Task: estimate the hybrid DFT (HSE06) result for tetragonal Ta3Mo4 in I4/mmm (same cell size and shape as Ta3V4).
Answer: calculated band gap 0.00 eV

Q: What does PBEsol+D3(BJ) give for trigonal Ba2SrS3 in P-3m1?
A: The calculated band gap is 2.10 eV.

Task: estimate the r²SCAN+rVV10 result for trigonal PtCuNi in P3m1.
Answer: calculated band gap 0.00 eV

Experiment gives unstrained IrGe (Pnma) a band gap of 0 eV (a metal, no gap).
Q: What does DFT (LDA) give for orthorhombic IrGe in Pnma (applied [100]–[001] shear of +1.8%)?
A: The calculated band gap is 0.00 eV.